{"formula": "h-BN", "sg": "P63/mmc", "case": "+1.5% uniaxial strain along [1-100], other dimensions held", "xc": "GGA-PBEsol", "calculated minimum direct band gap [eV]": 3.402, "expt.": "BN (hexagonal (layered), P63/mmc): smallest direct gap 6.42 eV (film, 300 K, photocurrent excitation spectroscopy)"}